Formula, Symmetry, Case, observed, Theory, V/N [Å3/atom]
Cu2CoSiS4, I-42m, +1.6% biaxial strain in the (001) plane, unstrained Cu2CoSiS4 (I-42m): volume 17.87 Å³/atom (diffraction), PBEsol, 17.0
Pb2SnHgTe4, P4mm, -, -, MACE-MPA-0 (machine-learned potential), 33.4
C14 TiMn2, -, -2.4% biaxial strain parallel to (0001), unstrained TiMn2 (P63/mmc): volume 13.38 Å³/atom (diffraction), PBE, 12.4
In5PAs2Sb2, "Imm2, No. 44", -1.5% biaxial strain parallel to (001), -, MACE-MPA-0+D3(BJ) (machine-learned potential), 30.0
AgAsS, "Pnma, No. 62", -, -, MACE-MPA-0 (machine-learned potential), 24.4
SrMgCl4, "P4/mmm, No. 123", -, -, PBEsol, 24.4
wurtzite boron nitride, -, -, BN (F-43m): volume 5.91 Å³/atom (diffraction), PBEsol, 5.9
Ta5NbSb2, "P-4m2, No. 115", -1% biaxial strain parallel to (001), -, LAK, 18.8